DFT results

- Co1 O4 P1 (P3<sub>1</sub>21, No. 152): PET-OMat-S (machine-learned potential) (remark: without LO-TO splitting) top zone-centre optical mode 1068 cm⁻¹
- Al1 Cu6 Sn1 (Pmm2, No. 25): SevenNet-l3i5 (machine-learned potential) (remark: without LO-TO splitting) top zone-centre optical mode 279 cm⁻¹
- half-Heusler TiCoSb (F-43m, No. 216), +1.2% [110] uniaxial strain: r2SCAN (remark: without LO-TO splitting) top zone-centre optical mode 260 cm⁻¹ [measured: unstrained TiCoSb (half-Heusler, F-43m): highest zone-centre phonon 264 cm⁻¹ (300 K, Raman spectroscopy)]
- In3 Li1 O2 (R-3m, No. 166): SevenNet-l3i5 (machine-learned potential) (remark: doubtful: it relaxed to a cell whose proportions differ from the given one's by over 8%; without LO-TO splitting) top zone-centre optical mode 786 cm⁻¹
- zinc-blende MnN (F-43m), -1% biaxial strain in the (110) plane: PBEsol (remark: without LO-TO splitting) top zone-centre optical mode 547 cm⁻¹
- W3MoO12 (P4): PET-OMat-S (machine-learned potential) (remark: without LO-TO splitting) top zone-centre optical mode 1004 cm⁻¹
- Cr1 Mo1 O5 S1 (Pm, No. 6): PBE+D3(BJ) (remark: without LO-TO splitting) top zone-centre optical mode 1008 cm⁻¹
- Mo1 W1 (Cmmm, No. 65), (100) in-plane biaxial strain of +0.8%: r2SCAN (remark: without LO-TO splitting) top zone-centre optical mode 241 cm⁻¹
- Rh3AgB4 (Pmm2): PET-OMAD-S (machine-learned potential) (remark: doubtful: it relaxed to a cell whose proportions differ from the given one's by over 8%; without LO-TO splitting) top zone-centre optical mode 599 cm⁻¹
- Cu1 Sb1 Te2 (R-3m, No. 166): PET-OMat-S (machine-learned potential) (remark: without LO-TO splitting) top zone-centre optical mode 145 cm⁻¹
- PtSe2, sheet, -1.5% biaxial strain in its plane: PBE (remark: without LO-TO splitting) top zone-centre optical mode 230 cm⁻¹
- Al1 As4 Ga3 (Amm2, No. 38), +2.25% shear deformation between [100] and [010]: GFN1-xTB (tight binding) (remark: without LO-TO splitting) top zone-centre optical mode 317 cm⁻¹